Calculated properties

DFT (PBEsol) predicts that WRu2In (Fm-3m) (remark: without LO-TO splitting) has a highest Γ-point phonon frequency of 209 cm-1.

DFT (PBEsol) gives SrAlSiH (P3m1) a unit-cell parameter a of 4.204 Å, a c lattice constant of 4.796 Å, a crystal density of 3.251 g/cm³ and a ⟨dNN⟩ of 2.114 Å. In the lab, it shows a = 4.214, c = 4.952 Å (powder).